1. BeCu₂S₄Si in Amm2: PBEsol average volume per atom 16.4 A^3/atom
2. GeS₄Sn in I-4, 1/1 SL: TPSSh average volume per atom 26.6 A^3/atom
3. Zr3Ru2Ir in P4/mmm: r²SCAN average volume per atom 17.5 A^3/atom
4. Ba2AgIrS4 in Amm2, 2 + 2 superlattice: LDA average volume per atom 24.1 A^3/atom
5. AsSbSiZn in C2, 3/3 SL: PBEsol average volume per atom 24.2 A^3/atom
6. AlHfInTi in P4mm: r²SCAN average volume per atom 18.7 A^3/atom
7. ZrTaCo in Fmmm: r²SCAN average volume per atom 16.5 A^3/atom
8. HfCoPdIn in P4/nmm: PBEsol average volume per atom 15.9 A^3/atom
9. Au2InSn in P-6m2, 1 + 1 superlattice: MS0 average volume per atom 21.7 A^3/atom
10. BaMg2Sb2 in I4/mmm: HSE06 average volume per atom 30.7 A^3/atom; vs experimental value: BaMg2Sb2 (P-3m1): volume = 31.92 Å³/atom (diffraction)
11. BrHSeTi in R3m: rev-vdW-DF2 average volume per atom 16.7 A^3/atom
12. GaGeSiY in P4/mmm, 1/1 SL: HSE06 average volume per atom 18.9 A^3/atom
13. As₂BaCaCd₂MgSb₂Sr in Cm, 1/1 SL: r²SCAN average volume per atom 28.9 A^3/atom
14. Ru2CuAl3 in Cmmm: PET-OMat-S (machine-learned potential) average volume per atom 13.4 A^3/atom
15. TaNbCrMoC2 in P3m1, 2 + 2 superlattice: r²SCAN average volume per atom 12.6 A^3/atom
16. AuBa₄CuPt₂ in R3m, 2/2 SL: r²SCAN average volume per atom 39.2 A^3/atom